DFT results

We ran PBE on the (001) surface plane of SnS2 (Fd-3m, no. 227) (10.5 Å film) and found that its surface energy is 0.29 J/m².
When L10 PtFe (P4/mmm) is calculated with PBE, the magnetic moment is 1.61 μB per atom. When it is measured, the net moment is 1.7 μB/atom.
We ran PBE+D3(BJ) on a two-dimensional crystal of NbSn2S4Se2 (Cm, no. 8) (1 layer) and found that its formation energy is -0.53 eV per atom.
When C11b MoGe2 is calculated with PET-OMAD-S (machine-learned potential), the formation energy is -0.24 eV per atom.
When a neutral Ge-site vacancy in Ge3Si3N8 (R3, no. 146) (28-atom cell, from the pure elements) is calculated with SevenNet-l3i5 (machine-learned potential), the formation energy is 7.91 eV.
When the (100) surface plane of PdCu5 (C2/m, no. 12) (19.0 Å film) is calculated with PBE, the mean distance to the nearest neighbour is 2.560 Å, the distance between the film's outermost nuclei is 17.00 Å and the shortest distance between two atoms is 2.519 Å.
We ran r2SCAN on the (010) surface plane of GeSiO4 (Pmn21, no. 31) (17.3 Å film) and found that its electron affinity is 5.03 eV.
When the (11-20) surface plane of PbCdSeTe (R3m, no. 160) (6.5 Å film) is calculated with PBE, the mean distance to the nearest neighbour is 2.781 Å, the distance between the film's outermost nuclei is 5.299 Å and the shortest distance between two atoms is 2.648 Å.
When In3Ga2P3As2 (Imm2, no. 44) is calculated with PET-OMAD-S (machine-learned potential) (remark: without LO-TO splitting), the highest zone-center phonon is 337 cm⁻¹.
We ran PBE on a (110) slab of TiNbRu2 (about 9 Å thick, with Co for the outermost Ru) (remark: doubtful) and found that its density of states within about 0.2 eV of the Fermi level is 0.894 states/eV per atom.
When P substituting for S (next to 3 Ta) in TaWS4 (P-6m2) (1 in 16) is calculated with PBE+D3(BJ), the lattice constant a is 3.229 Å, the lattice constant c is 12.01 Å, the mean distance from the doped site to its 3 nearest neighbours is 2.454 Å and the change in volume per atom is -0.096 %.
When the (010) surface plane of HfMoAs4 (Cm, no. 8) (6.7 Å film) is calculated with PET-OMAD-S (machine-learned potential), the surface energy is 1.52 J/m².
When a (001) film of PdGe (about 10 Å thick, with Si for the outermost Ge) is calculated with r2SCAN+rVV10, the work function is 4.69 eV.
When the (11-20) surface plane of InAlAsP (P3m1, no. 156) (6.2 Å film) is calculated with HSE06@PBE, the ionization energy is 5.89 eV.
When the (0001) surface of C40 TaSi2 (P6422) (8.8 Å film) is calculated with PBE, the computed band gap is 0.00 eV. When bulk TaSi2 (P6422) is measured, the band gap is 0 eV (a metal, no gap).
When the (10-10) surface plane of HfZrC2 (R-3m, no. 166) (4.7 Å film) is calculated with PBE, the density of states within about 0.2 eV of the Fermi level is 0.862 states/eV per atom.